Computed values

Crystal; Symmetry; Functional; Result; measured
orthorhombic Tl2GeTe4; I222; r²SCAN+rVV10; compression modulus 19 GPa; -
orthorhombic Pt3Cs2As4; Fmmm; r²SCAN; magnetic moment 0.00 Bohr magnetons per atom; -
tetragonal Sn4PdK4; P4_2/n; GGA-PBE; formation energy -0.32 eV per atom; -
hexagonal SbI3 (antimony(III) iodide); P6_3/mmc; HSE06+D3; magnetic moment 0.00 Bohr magnetons per atom; -
CrB-type vanadium monoboride; -; GGA-PBE; "modulus of rigidity 233.7 GPa; Young modulus 545 GPa"; -
NaCd2F5; C2/c; r²SCAN; "modulus of rigidity 19 GPa; Young modulus 53 GPa"; -
rhombohedral TlLi3O2; R-3m; r²SCANh; magnetic moment 0.00 Bohr magnetons per atom; -
rhombohedral Tc2BiKO6; R3; HSE06+D3; V/N 12.2 Å^3/atom; -
orthorhombic CaCO3 (calcium carbonate); Pnma; GGA-PBE; formation energy -2.26 eV per atom; formation enthalpy -1207 kJ/mol (BaCO3 type, 298 K)
monoclinic Mn5Na2K3O10; C2/m; r²SCAN+U+rVV10; magnetic moment 0.00 Bohr magnetons per atom; -
triclinic AlFeSr2O5; P1; r²SCAN+U; V/N 13.1 Å^3/atom; -
Mo3P; Pm-3n; r²SCAN; formation energy -0.17 eV per atom; -
Ca2H(BH4)3; P1; r²SCAN; "computed dE_g/d ln V 1.77 eV; hydrostatic pressure coefficient of E_g -121.7 meV per GPa; computed change in the minimum direct gap per unit volumetric strain 1.77 eV"; -
rhombohedral VLiF3; R3c; r²SCAN+U; "frozen-geometry energy gain of ferromagnetic over antiparallel order 1.2 meV per magnetic atom; change in E_AFM − E_FM per 1% volume expansion -0.01 meV per magnetic atom; ratio of local moment magnitudes in the ferromagnetic state to those in the antiferromagnetic state 1.00; (V_↑↑ − V_↑↓)/V_↑↓ 0.00 %"; -
Na2MnCl4; Pbam; HSE; "lowering of the HSE06 energy gap when all spins are set parallel 0.13 eV; HSE06 band gap in the ferromagnetic state 5.06 eV"; -
CrB2; P63/mmc; GGA-PBE; "volumetric mass density 5.01 g cm⁻³; formation energy ΔE_cp relative to the most competing phases 145 meV atom⁻¹; atomisation energy per atom 5.82 eV per atom; density of states at the Fermi level 0.17 per eV per atom"; CrB2 (AlB2 type, P6/mmm): density 5.16 g/cm³ (X-ray)
rhombohedral KFeC3N3; R-3m; r²SCAN; computed smallest valence-to-conduction band separation at the same k-point 2.94 eV; -
rhombohedral CuOs3Ta6; R3m; GGA-PBE; computed energy band gap 0.00 eV; -
orthorhombic Lu3NaO4I2; Cmcm; GGA-PBE; magnetic moment 0.00 Bohr magnetons per atom; -
monoclinic K2PbO3 (potassium metaplumbate); C2/m; HSE; computed energy band gap 2.47 eV; -
monoclinic BiBO3 (bismuth orthoborate); P2_1/c; r²SCAN+rVV10; V/N 12.8 Å^3/atom; volume 13.07 Å³/atom (diffraction)
Mn2Cl3; F-43m; r²SCAN; "volumetric mass density 2.70 g cm⁻³; atomisation energy per atom 3.28 eV per atom"; -
tetragonal AsI2F3; I-4; r²SCAN+D4; magnetic moment 0.00 Bohr magnetons per atom; -
YSc2Te2Br5; P-1; HSE; computed energy band gap 1.25 eV; -